Crystal & Symmetry & System & measured & Method & Result \\
\hline
La$_{2}$PtAl$_{3}$ & R$\bar{3}$m & - & - & r²SCAN & mean Bader charge (La) 1.17 e; mean Bader charge (Pt) -2.41 e; mean Bader charge (Al) 0.02 e \\
RbMnI3 & P-1 & - & - & r²SCAN+U+rVV10 & energy above hull 43 meV/atom; density 3.97 g/cm³; formation energy with spin-orbit coupling -1.139 eV/atom \\
CeNi(BO$_{3}$)$_{2}$ & R$\bar{3}$ & - & - & r²SCAN+U & quadrupole coupling size (B) 2.66 MHz; highest NQR line (B) 1.33 MHz; field gradient Vzz (O) -5.45 ×10²¹ V/m²; field gradient's asymmetry (O) 0.73; quadrupole coupling size (O) 3.37 MHz; highest NQR line (O) 0.932 MHz \\
VCoNi$_{2}$ & I$\bar{4}$m2 & - & - & r²SCAN & electrons per atom (filled shells, V 3d) 4.0; band centre from the Fermi level (filled shells, V 3d) -2.49 eV; electrons per atom (filled shells, Co 3d) 7.8; band centre from the Fermi level (filled shells, Co 3d) -2.51 eV; electrons per atom (filled shells, Ni 3d) 8.8; band centre from the Fermi level (filled shells, Ni 3d) -2.29 eV \\
strontium aluminosilicate (SrAl$_{2}$Si$_{2}$O$_{8}$) & P$\bar{3}$c1 & - & - & r²SCAN & electron mass (in the ab plane) 0.47 m_e; electron mass (along c) 0.51 m_e \\
La$_{2}$Rh$_{3}$IrGa$_{4}$ & P$\bar{4}$m2 & - & - & r²SCAN & plasma frequency 4.32 eV; rms Fermi velocity 5.54 ×10⁵ m/s; resistivity times mean free path 15.9 ×10⁻¹⁶ Ω m²; lowest plasma frequency 3.28 eV; highest plasma frequency 5.87 eV; resistivity times mean free path along best axis 9.27 ×10⁻¹⁶ Ω m² \\
La$_{2}$Zn$_{15}$In$_{2}$ & R$\bar{3}$m & - & - & r²SCAN & resistivity times mean free path along worst axis 24.5 ×10⁻¹⁶ Ω m² \\
PtZn$_{2}$Al & Pmmn & - & - & r²SCAN & absorption of a small sphere in water (400 to 700 nm) 15 μm²/μm³; absorption of a small sphere in water (700 to 1350 nm) 5.3 μm²/μm³ \\
CaNi$_{2}$Cu$_{10}$ & Fmmm & - & - & r²SCAN & width of hyperbolic range 0.00 eV; mean interband ε2 from 800 to 2500 nm 40 \\
Na2LiCeF8 & P2/m & - & - & r²SCAN & nearest neighbours (Li–F) 1.90 Å; nearest neighbours (F–F) 1.95 Å; nearest neighbours (Ce–F) 2.17 Å; nearest neighbours (Na–F) 2.31 Å \\
RhPt$_{5}$ & P4/mmm & - & - & r²SCAN & net magnetic moment 0.00 μB per atom \\
BaBi2S4 & Cmcm & - & - & r²SCAN + SOC & valence spin splitting 0.00 meV; valence spin splitting coefficient α 0.00 eV Å; conduction spin splitting 0.00 meV; conduction spin splitting coefficient α 0.00 eV Å \\
RbMgScCl$_{6}$ & P$\bar{3}$1c & - & - & r²SCAN+rVV10 & mean electron effective mass 46.00 electron masses \\
CsRbIn$_{2}$I$_{8}$ & R$\bar{3}$ & - & - & r²SCAN+rVV10 & electrons per atom (filled shells, In 5p) 1.6; electrons per atom (filled shells, I 5p) 5.3; band centre from the valence band top (filled shells, I 5p) -1.06 eV \\
C$_{8}$H$_{12}$Ag$_{2}$N$_{4}$O$_{6}$S & C2/c & - & - & r²SCAN+rVV10 & distance to the next valence band 0.00 eV \\
CoW(PO$_{4}$)$_{2}$ & P2$_{1}$/m & - & - & r²SCAN+U & nearest neighbours (P–O) 1.49 Å; nearest neighbours (Co–O) 1.97 Å; nearest neighbours (W–O) 2.00 Å \\
half-Heusler ScNiBi & F$\bar{4}$3m & - & - & r²SCAN & shear modulus 61.1 GPa; Young's modulus 152 GPa; Poisson ratio 0.24; density 8.67 g/cm³; hydrostatic bulk modulus 99.4 GPa; universal anisotropy index 0.03 \\
Ca$_{6}$BiO$_{8}$ & Fm$\bar{3}$m & - & - & r²SCAN & net magnetic moment 0.03 μB per atom \\
DyTiGe & P4/nmm & - & - & r²SCAN & wavelength (dip in reflectance) 720 nm; reflectance (dip in reflectance) 41 % \\
ZnTi2(PO4)3 & R-3c & - & - & r²SCAN+U shifted to the HSE06 gap & theoretical onset above band gap 0.01 eV; onset of direct absorption at 10 per μm 0.52 eV; direct absorption at 589 nm 0.00 per μm; efficiency of an ideal solar cell 0.5 μm thick by direct absorption 3.9 % \\
C8H10K2N2Zn & C2/c & - & volume = 14.08 Å³/atom (170 K, diffraction) & r²SCAN+rVV10 & volume 13.1 Å³ per atom \\
La$_{2}$AlVO$_{6}$ & P2$_{1}$/c & - & - & r²SCAN+U & mean spins with what they induce (V) 2 μB \\
Rb2CoO3 & Cmce & - & - & r²SCAN+U & elastic constant (C44) 10.1 GPa; elastic constant (C55) 19.1 GPa; elastic constant (C66) 11.4 GPa \\
CdSb2O6 & P-31m & 121Sb Mössbauer spectrum & - & r²SCAN & isomer shift against InSb (Sb) 7.97 mm/s; quadrupole coupling (Sb) -2.46 mm/s; field gradient Vzz (Sb) 5.61 ×10²¹ V/m²; field gradient's asymmetry (Sb) 0.00 \\